DFT results

Q: What does r2SCAN give for CoRuLaB2 [I-4m2, No. 119]?
A: The a is 3.793 Å, the length of lattice vector c is 10.14 Å, the mass per unit volume is 7.297 g/cm^3, the mean nearest-neighbor separation is 2.273 Å and the average distance from La to its 18 nearest neighbors is 3.200 Å.

Task: estimate the r2SCAN result for GaIn2N2As [P3m1, No. 156] (+1.5% shear strain between [1-100] and [11-20]) (remark: without LO-TO splitting).
Answer: highest-frequency Γ mode without LO–TO splitting 597 1/cm

Task: estimate the r2SCAN result for Ga5In2Sb7 [R3m, No. 160].
Answer: a 4.424 Å, length of lattice vector c 75.96 Å, mass per unit volume 5.535 g/cm^3 and mean nearest-neighbor separation 2.685 Å

Task: estimate the r2SCAN result for TiScP2 [R-3m, No. 166] (at 15 GPa) (remark: without LO-TO splitting).
Answer: highest-frequency Γ mode without LO–TO splitting 430 1/cm

Task: estimate the r²SCAN+D3(BJ) result for beta-InSe (+2% uniaxial strain along [1-100]).
Answer: lowest zone-centre optic mode frequency (negative when imaginary) 15.88 1/cm

Task: estimate the HSE06 result for NiRu2Y3 [P4/mmm, No. 123] (+2% biaxial strain in the (110) plane).
Answer: atomic volume 19.8 Å3/atom

Q: What does rMS-RPBEl give for Pd3Cs2Se4 [Fmmm, No. 69] (remark: doubtful: it relaxed to a cell whose proportions differ from the given one's by over 8%)?
A: The computed band gap is 1.37 eV.

Q: What does HSE06 give for BaRhCoP2 [I-4m2]?
A: The single-crystal elastic constant C33 is 135.7 GPa, the single-crystal elastic constant C44 is 53.08 GPa, the Poisson's ratio from the Hill-averaged bulk and shear moduli is 0.234, the polycrystalline longitudinal sound velocity is 5.353 km s⁻¹, the v_t (polycrystal) is 3.156 km s⁻¹ and the Θ_D (elastic) is 394.8 K.

Q: What does PBEsol give for InBiLaS4Cl [Cm, No. 8]?
A: The computed band gap is 1.63 eV.

Q: What does LDA give for Al2LiTi3 [Cmmm, No. 65] (on the lattice of Ti3ZnAl2)?
A: The DOS near E_F (about ±0.2 eV) is 1.057 states/eV per atom.

Q: What does vdW-DF-cx give for HOF [P2_12_12_1, No. 19] (at 4 GPa)?
A: The lowest zone-centre optic mode frequency (negative when imaginary) is 104.6 1/cm.

Q: What does r2SCAN give for SnGa2In [P4/mmm, No. 123]?
A: The formation energy is 0.16 eV/atom.

Q: What does r2SCAN give for ZnHg3MgTe5 [R3m, No. 160] (+2.4% uniaxial strain along [11-20], other dimensions held)?
A: The mean nearest-neighbor separation is 2.788 Å, the shortest Hg–X distance (X in the first shell) is 2.839 Å and the distance from Hg to its farthest first-shell neighbor is 2.866 Å.

Q: What does r2SCAN give for RaAl2H6 [R3m]?
A: The atomic volume is 18.3 Å3/atom.

Q: What does PBEsol give for Zn3HgSe4 [R3m, No. 160]?
A: The atomic volume is 23.9 Å3/atom.

Q: What does SevenNet-0 (machine-learned potential) give for InVO4 [F-43m]?
A: The atomic volume is 27.7 Å3/atom.
Experimentally, InVO4 (Cmcm) has a volume of 13.53 Å³/atom (diffraction).